Calculated properties

According to DFT (r2SCAN), Hf₄ZnSnC₂ in P6̄m2, No. 187 has an average DOS within approximately ±0.2 eV of the Fermi level of 0.349 states/eV per atom.

According to MS-B86bl, C15 GdNi₂ has a magnetic moment per atom of 0.00 μB/atom. Experiment gives it a saturation moment per atom of 2.206 μB (polycrystal, 5 K, magnetisation isotherm).

At the hybrid DFT (HSE06) level, RhCuAl2 in P4/mmm (remark: without LO-TO splitting) shows a maximum zone-center phonon frequency (no LO-TO splitting) of 326 cm⁻¹.

At the DFT-LDA level, HfMnCoGe in F4̄3m, No. 216 shows a calculated electronic band gap of 0.00 eV.

At the HISS level, CoGa2Se4 in I-42m shows a mean atomic volume of 23.9 Å³ per atom.

At the PET-OMAD-S (machine-learned potential) level, MgZnSn in P6₃/mmc, No. 194 shows an E_form of -0.06 eV/atom.

According to DFT (r2SCAN), K₂HgGeSe₄ in I4̄2m, No. 121 has a mean atomic volume of 28.0 Å³ per atom.

According to HSEsol, TaVNbRu in P4mm, No. 99 has an average DOS within approximately ±0.2 eV of the Fermi level of 0.416 states/eV per atom and an average electron speed at the Fermi level of 5.603 10⁵ m/s.

At the PBEsol+D3(BJ) level, ordered RbMg₀.₅Cd₀.₅As in P4̄m2, No. 115 shows a hole conductivity effective mass (directional harmonic mean) of 0.442 m_0.

According to hybrid DFT (HSE06), ordered PbSe₀.₅S₀.₅ in C2/m, No. 12 has an E_form of -0.58 eV/atom.

At the DFT (PBEsol) level, BaMgPt2In in F222 shows an average DOS within approximately ±0.4 eV of the Fermi level of 0.479 states/eV per atom.

According to r2SCAN-L, AgSb₂Sn in P4mm, No. 99 has an average DOS within approximately ±0.2 eV of the Fermi level of 0.581 states/eV per atom and an average electron speed at the Fermi level of 8.000 10⁵ m/s.

At the SevenNet-l3i5 (machine-learned potential) level, BaAg₂Si₂ in I4/mmm, No. 139 shows an E_form of -0.27 eV/atom.

At the DFT (r2SCAN) level, LiAuC2 in P-6m2 (remark: without LO-TO splitting) shows a maximum zone-center phonon frequency (no LO-TO splitting) of 2034 cm⁻¹. Experiment gives it a highest zone-centre phonon of 1998 cm⁻¹ (Raman).

According to MACE-MPA-0 (machine-learned potential), Ta₄GaC₂As in P6̄m2, No. 187 has a polycrystalline shear modulus in the Voigt-Reuss-Hill approximation of 104.6 GPa, an aggregate Young's modulus Y (VRH) of 268.9 GPa, a c11 of 357.1 GPa, a c12 of 136.1 GPa, a c13 of 154.9 GPa and a c33 of 278.5 GPa.

At the hybrid DFT (HSE06) level, Pt₃Cu in I4/mmm, No. 139 (remark: doubtful: it includes the strain energy of another functional's geometry) shows a relative energy vs. the Cmmm polymorph of 67.57 meV/atom.

At the DFT (r2SCAN) level, Pt3HgO6 in Cmmm (remark: doubtful) shows a hole conductivity effective mass (directional harmonic mean) of 0.570 m_0.

According to MS0, Pd₂Cl₅F₃ in Cm, No. 8 (-3.6% equibiaxial strain in (001), other strain components zero) has a calculated direct band gap of 0.732 eV.

At the DFT-LDA level, Bi2ScAlO6 in R-3 (remark: doubtful: it includes the strain energy of another functional's geometry) shows an E_form of -2.41 eV/atom.

At the DFT (PBEsol) level, ordered BaZr₀.₅Ti₀.₅O₃ in Fm3̄m, No. 225 (remark: without LO-TO splitting) shows a maximum zone-center phonon frequency (no LO-TO splitting) of 780 cm⁻¹.

According to r2SCAN+rVV10, In2TiAlSb2P2 in P1 has a calculated electronic band gap of 0.00 eV.

According to DFT (PBEsol), PdPtBr₆ in R3̄, No. 148 (remark: doubtful: a missing or small moment may come from starting with too little spin, or none) has an average DOS within approximately ±0.2 eV of the Fermi level of 0.719 states/eV per atom.

At the DFT (PBEsol) level, Hf4CB3 in Pm-3m shows a density ρ of 11.86 g/cc, a mean nearest-neighbour distance of 2.368 Å, a lattice parameter a of 4.736 Å and an average distance from the B site to its 6 nearest neighbors of 2.368 Å.

According to DD-r2SCANH, Li₅InO₄ in P2/m, No. 10 has a calculated direct band gap of 6.748 eV.

According to DFT (PBEsol), NbTiGe in P6̄2m, No. 189 (remark: without LO-TO splitting) has a maximum zone-center phonon frequency (no LO-TO splitting) of 346 cm⁻¹.

At the PBEsol+DMFT level, Ca₂RuIrGaSi in Pmm2, No. 25 shows a calculated electronic band gap of 0.00 eV.

At the DFT (PBEsol) level, chalcopyrite zinc silicon arsenide in I4̄2d, No. 122 shows an E_form of -0.17 eV/atom. When ZnSiAs2 (I-42d) is measured, the formation enthalpy is -92.9 kJ/mol.

According to hybrid DFT (HSE06), RbY₂InS₄ in P6̄m2, No. 187 (+1% (112̄0) biaxial strain) has a calculated direct band gap of 3.078 eV.

At the rVV10 level, GaPSe₄ in P4̄2c, No. 112 (at p = 1 GPa) shows a mean atomic volume of 27.1 Å³ per atom.

At the hybrid DFT (HSE06) level, ZrNbGa4 in F-43m shows an average DOS within approximately ±0.4 eV of the Fermi level of 0.319 states/eV per atom and a highest zone-center phonon frequency of the computed cell of 321.9 cm⁻¹.

According to DFT (PBEsol), Ba2MnH7 in Cm (on the lattice of Ba2ReH7) has a lowest zone-center optical phonon frequency (negative if imaginary) of 43.82 cm⁻¹.

According to DFT (r2SCAN), TaNb₃W₂C₃ in P3m1, No. 156 has an E_form of -0.46 eV/atom.